Simulation summary

When WC-type TaN (biaxially strained by -3% in the (0001) plane) is calculated with PBE, the volume is 10.3 Å³ per atom. When unstrained TaN (P-6m2) is measured, the volume is 10.78 Å³/atom (diffraction).